First-principles data

r²SCAN gives a Se-for-As substitution in pyrite-type silicon diarsenide (1 of 16 replaced) a density of states within about 0.4 eV of the Fermi level of 0.165 states/eV per atom.
LDA gives a Ga-for-Si substitution (site 3 of 4) in ordered Hf₀.₅Ti₀.₅Si₂ (Amm2, No. 38) (25% Ga doping) a density of states within about 0.4 eV of the Fermi level of 0.305 states/eV per atom.
In experiments on SrRuO3 (Pnma), the ordered moment is 1.4 μB (for Ru, neutron powder diffraction). r²SCAN gives tetragonal monostrontium ruthenate (I4/mcm, No. 140) a density of states within about 0.4 eV of the Fermi level of 0.281 states/eV per atom, a spin polarisation near the Fermi level of -75.26 % and a largest spin moment on one atom of 1.114 μB.
r²SCAN gives a Pb-for-In substitution in InAl₃C₃ (P6̄m2, No. 187) (1 of 4 replaced) a density of states within about 0.4 eV of the Fermi level of 0.233 states/eV per atom.
r²SCAN+SOC gives ordered W₀.₂Mo₀.₈ (C2/m, No. 12) a density of states within about 0.4 eV of the Fermi level of 0.556 states/eV per atom.
rev-vdW-DF2 predicts that a neutral vacancy on the Hf sublattice (next to 3 N) in Hf₄Al₂CN (P3̄m1, No. 164) (32-site supercell) has a density of states within about 0.4 eV of the Fermi level of 0.327 states/eV per atom.
PBEsol gives a neutral vacancy on the Ti sublattice in AlB2-type titanium diboride (24-site supercell) a density of states within about 0.4 eV of the Fermi level of 0.197 states/eV per atom.
LDA predicts that a Sc-for-Y substitution (18-fold site) in YNi₄B (P6/mmm, No. 191) (25% Sc doping) has a density of states within about 0.4 eV of the Fermi level of 0.543 states/eV per atom.